Simulation summary

LDA predicts that In7P4As3 (R3m, No. 160) has a formation energy per atom of -0.2 eV/atom.

r²SCAN+D3(BJ)-ATM predicts that RbP3 (I4/mcm, No. 140) has a lowest ω_opt(Γ) (< 0 if imaginary) of 14.37 cm⁻¹, an average ε_∞ of 4.776 and a directionally averaged long-wavelength refractive index of 2.185.

GW (G0W0 from PBEsol) gives SrMg2O3 (Immm) a calculated electronic band gap of 5.4 eV.

PBEsol gives Ga2AlNAs2 (Imm2, No. 44) a Debye temperature derived from elastic moduli of 390.8 K.

PET-OMat-S (machine-learned potential) predicts that Zn5S2SeTe2 (R3m, No. 160) (remark: without LO-TO splitting) has a maximum zone-center phonon frequency (no LO-TO splitting) of 308 cm⁻¹.

HSE06 gives ordered BaTe0.25Se0.75 (R-3m, No. 166) a calculated electronic band gap of 2.5 eV.

RPA@r²SCAN predicts that AlAsSiSe (P3m1, No. 156) has a formation energy per atom of -0.5 eV/atom.

HSE06 gives PbAl2BaO6 (R-3, No. 148) a calculated electronic band gap of 4.2 eV.

r2SCAN predicts that Sr3BaSbBr5 (Imm2, No. 44) (-2.4% equibiaxial strain in (010)) has a unit-cell parameter a of 4.668 angstrom, a unit-cell parameter b of 8.821 angstrom, a lattice constant c of 17.74 angstrom, a mass per unit volume of 4.188 g/cm³, a mean nearest-neighbor separation of 3.114 angstrom and a minimum first-shell distance around Sb of 3.214 angstrom.

HSE06 gives Cu8WCr (P2/m, No. 10) a V/N of 12 Å3/atom.

optB88-vdW predicts that PdPtTi2 (Cmmm, No. 65) has an average DOS within approximately ±0.2 eV of the Fermi level of 1.165 states/eV per atom and a mean Fermi speed of 3.632 10⁵ m/s.

PBEsol gives In4YLa3O12 (Pm, No. 6) an orientationally averaged effective hole mass (harmonic average) of 1.085 m_e, a VRH shear modulus G of 57.84 GPa, a Hill-averaged Young's modulus of 154.3 GPa, a highest Γ-point phonon frequency of the simulation cell of 591.2 cm⁻¹, a LaInO3–YInO3 mixing energy (Pnma endmembers as reference) of 4.809 meV per atom and a ν_VRH of 0.334.

Experimentally, unstrained LiO (hexagonal, P63/mmc) has a density of 2.363 g/cm³. Experimentally, unstrained LiO (P63/mmc) has a = 3.164, c = 7.724 Å (diffraction). r2SCAN gives hexagonal LiO (P63/mmc, No. 194) (-0.5% [11-20] uniaxial strain) a unit-cell parameter a of 3.106 angstrom, a lattice constant c of 7.583 angstrom, a mass per unit volume of 2.414 g/cm³, a mean nearest-neighbor separation of 1.782 angstrom, a minimum first-shell distance around O of 1.538 angstrom and a distance from oxygen to the furthest atom in its first coordination sphere of 1.538 angstrom.

PBEsol gives Al2Se3 (R-3, No. 148) a lowest ω_opt(Γ) (< 0 if imaginary) of 101.0 cm⁻¹, a mean κ_lat (T = 300 K) of 3.875 W/(m·K), a κ_L (⊥ c, 300 K) of 4.294 W/(m·K), a κ_L along the c axis at 300 K of 3.038 W/(m·K) and a κ_l,avg (300 K, no isotope scattering) of 3.914 W/(m·K).

r²SCAN+rVV10 predicts that GaTaOCl4 (C2, No. 5) has an orientationally averaged effective hole mass (harmonic average) of 0.792 m_e.

As measured, unstrained AlCo (Pm-3m) has a band gap of 0 eV (metallic, no gap). MS-PBEl gives B2 AlCo (Pm-3m, No. 221) (+2% equibiaxial strain in (111)) a calculated electronic band gap of 0.0 eV.